First-principles data

Calculations on a (010)-oriented LaAsS surface (space group Pnma, no. 62) (t_film = 7.9 Å) with HSE06 yield a calculated energy band gap of 0.38 eV.
Calculations on the (11-20) surface of PtNi3Al6 (space group P3m1) (4.1 Å film) with HSE06 yield a calculated energy band gap of 0.00 eV.
Calculations on a (001) film of FeF2 (about 10 Å thick) with PBEsol (remark: not the ground state) yield a calculated energy band gap of 0.37 eV.
Calculations on a (100)-oriented CuAuSrGe₂ surface (space group I-4m2, no. 119) (t_film = 10.9 Å) with HSEsol yield a calculated energy band gap of 0.00 eV.
With BEEF-vdW, we obtain for the (100) surface of YbCeSe3 (space group Cmcm) (4.0 Å film) (remark: 4f levels left out) a calculated energy band gap of 0.48 eV.
Calculations on a (001)-oriented Ba₃Si₂As₄ surface (space group C2/c, no. 15) (t_film = 12.9 Å) with HSE06 yield a calculated energy band gap of 1.39 eV.
Calculations on a (11-20)-oriented ordered Cd₀.₆Hg₀.₂Zn₀.₂S surface (space group R3m, no. 160) (t_film = 8.1 Å) with PBEsol yield a calculated energy band gap of 1.48 eV.
With HSE06, we obtain for PbAgCe (space group P6₃mc, no. 186) a calculated energy band gap of 0.00 eV.
With HSE06, we obtain for a (110)-oriented TaGaO₄ surface (space group C2/m, no. 12) (t_film = 7.2 Å) a calculated energy band gap of 5.42 eV. Measurements on bulk TaGaO4 (P2/c) find a band gap of 4.61 eV (powder, diffuse reflectance).
Calculations on a (001)-oriented Pt₂Mo surface (space group Immm, no. 71) (t_film = 8.3 Å) with PBEsol yield a calculated energy band gap of 0.00 eV.
Calculations on IrSr₄S₆ (space group R-3c, no. 167) with HSE06 yield a calculated energy band gap of 0.00 eV.
With HSE06, we obtain for AgSbSe (space group Pnma, no. 62) a calculated energy band gap of 0.62 eV.